[GGA-PBEsol] LaNiBP (P4/nmm): bulk modulus K = 115 GPa
[GGA-PBE] TiTaCAl(11-20) (R3m, rhombohedral), 7.7 Å thick film: WF = 3.6 eV
[HSE06 hybrid DFT] rhombohedral antimony triiodide (R-3, rhombohedral), 2D form, 1 layer thick: ionisation energy = 6.6 eV
[PBE+D3(BJ)] antimony selenoiodide (Pnma, orthorhombic), tellurium at the iodine position, 12.5% Te doping: cell length a = 8.612 angstrom, b = 4.108 angstrom, length of lattice vector c = 10.33 angstrom, mean dopant-site bond length (CN = 2) = 3.020 angstrom, lattice volume change on a per-atom basis = -0.843 %
[GGA-PBE] Pt2Ni3Cu, thin film exposing the (001) face, ~12 Å slab cut parallel to {101} of the tetragonal parent structure, with Ir occupying the outermost Ni sites: net magnetic moment μ = 0.2 μ_B/atom
[GGA-PBEsol] famatinite-type Cu3AsSe4: cell length a = 5.539 angstrom, length of lattice vector c = 10.98 angstrom; vs experiment: a = 5.57, c = 10.957 Å (298 K)
[GGA-PBEsol] strontium bromide(100) (Pnma, orthorhombic), 11.5 Å thick film (remark: doubtful: it includes the strain energy of another functional's geometry): surface energy σ = 0.2 J/m^2
[HSE06@PBE] β-InSe (P63/mmc), under -4.5% of biaxial strain in the (0001) plane: computed maximum gap around the Fermi energy = 1.817 eV, computed energy separation between the highest filled and lowest empty states = 1.817 eV; vs experiment: unstrained InSe (P63/mmc): band gap 1.34 eV (12 K, photoluminescence)
[PET-MAD-S 1.6 (machine-learned potential)] CaZrGa2Pb2(010) (Amm2, orthorhombic), 6.5 Å thick film: surface energy σ = 0.9 J/m^2
[GGA-PBEsol] face-centered cubic ruthenium metal(110), 6.7 Å thick film: mean nearest-neighbour (NN) spacing = 2.541 angstrom, z_max − z_min of the slab's atomic positions = 5.042 angstrom, shortest interatomic distance d_min = 2.521 angstrom
[MS2] wurtzite AlAs (P63mc): computed maximum gap around the Fermi energy = 2.109 eV, computed energy separation between the highest filled and lowest empty states = 2.109 eV; vs experiment: AlAs (cubic, F-43m): band gap 2.16 eV (indirect)
[GGA-PBEsol] ScVSi4(110) (F222, orthorhombic), 8.3 Å thick film: mean nearest-neighbour (NN) spacing = 2.470 angstrom, z_max − z_min of the slab's atomic positions = 7.049 angstrom, shortest interatomic distance d_min = 2.393 angstrom
[r2SCAN meta-GGA] AlIn5P3As3 (Cm, monoclinic): mean In–neighbor distance (4 nearest neighbors) = 2.590 angstrom, mean Al–neighbor distance (4 nearest neighbors) = 2.471 angstrom
[PBE+D3(BJ)] 3R-tungsten disulphide (R3m, rhombohedral), 2D form, 3 ML: computed band-gap energy = 1.1 eV; vs experiment: WS2 (R3m): optical gap 2.0 eV (nanostructure, 1 layer, 295 K, photoluminescence)
[GGA-PBEsol] molybdenum tetraphosphide(001) (C2/c, monoclinic), 5.4 Å thick film: surface energy σ = 1.2 J/m^2
[r2SCAN meta-GGA] Pt3TeSe5, sheet (remark: doubtful): electron affinity (EA) = 4.1 eV
[GGA-PBEsol] ordered In0.2Ga0.8P0.6As0.4 (Cm, monoclinic): CBM effective mass = 0.06 mₑ
[GGA-PBE] FePt2Ni (P4/mmm), Cu substituting for Fe, 25% Cu: cell length a = 3.866 angstrom, length of lattice vector c = 3.663 angstrom, mean dopant-site bond length (CN = 12) = 2.698 angstrom, lattice volume change on a per-atom basis = -0.485 %
[GGA-PBEsol] indium(III) phosphide(110), 4.2 Å thick film: mean nearest-neighbour (NN) spacing = 2.482 angstrom, z_max − z_min of the slab's atomic positions = 2.559 angstrom, shortest interatomic distance d_min = 2.482 angstrom
[GGA-PBEsol] rocksalt lead(II) telluride: polycrystalline longitudinal sound velocity = 3.153 km s⁻¹, isotropic aggregate V_S = 1.813 km s⁻¹, Debye temperature (elastic) = 186.2 K; vs experiment: longitudinal speed of sound 2900 m/s (NaCl type), transverse speed of sound 1559 m/s, Debye temperature 130 K (calorimetric, average over 20-260 K)
[GGA-PBEsol] ordered Hf0.5Ti0.5Se2(010) (Pc, monoclinic), 6.5 Å thick film: electron affinity (EA) = 5.0 eV
[GGA-PBEsol] ordered In0.6Al0.2Ga0.2P0.6As0.4 (Cm, monoclinic): hole conductivity effective mass (directional harmonic mean) = 0.126 mₑ, mixing enthalpy with respect to Cm In3Ga2P3As2 and Cm In3Al2P3As2 = -2.734 meV per atom
[GGA-PBE] PbCaTi2O6 (Pmm2, orthorhombic), neutral oxygen monovacancy (site 4 of 4), supercell size: 30 atoms (remark: doubtful): total magnetization of the cell = 0.202 μ_B, highest spin magnetic moment among all atomic sites = 0.117 μ_B
[PBE+D3(BJ)] WVS4 (C2/m, monoclinic): E_f = -1.0 eV atom⁻¹
[GGA-PBE] ordered Mg0.5CdZn0.5SO (Amm2, orthorhombic), chlorine at the sulfur position (next to 2 Zn), sublattice concentration 1/8: computed maximum gap around the Fermi energy = 1.107 eV, computed energy separation between the highest filled and lowest empty states = 0.000 eV
[GGA-PBEsol] ordered K0.25Na0.75 (Fm-3m, cubic): calculated density = 1.037 g/cm^3, mean nearest-neighbour (NN) spacing = 3.830 angstrom, cell length a = 8.846 angstrom, mean K–neighbor distance (8 nearest neighbors) = 3.830 angstrom, mean Na–neighbor distance (8 nearest neighbors) = 3.830 angstrom
[GGA-PBEsol] TaNbP2 (Pc), (010) surface, 9.4 Å film: mean nearest-neighbour (NN) spacing = 2.460 angstrom, z_max − z_min of the slab's atomic positions = 8.402 angstrom, shortest interatomic distance d_min = 2.361 angstrom
[MS2] Cu2ZrP2(0001) (P-3m1, trigonal), 18.3 Å thick film: density of electronic states g(E) within roughly 0.2 eV on either side of the Fermi level = 0.152 states/eV per atom
[DFT-LDA] Mo2SSeTe2 (P3m1), Bi substituting for Te (site 1 of 2), 1 in 8: computed energy separation between the highest filled and lowest empty states = 0.000 eV
[DFT-LDA] indium(III) antimonide: average volume per atom = 34 Å^3/atom; vs experiment: volume 33.98 Å³/atom (diffraction)
[GGA-PBE] TiSSe, phosphorus at the sulfur position in a sheet, sublattice concentration 1/12 (remark: doubtful): WF = 5.7 eV
[HSE06@PBE] ilmenite cadmium metastannate (R-3, rhombohedral): computed band-gap energy = 2.7 eV; vs experiment: band gap 3.07 eV (ilmenite)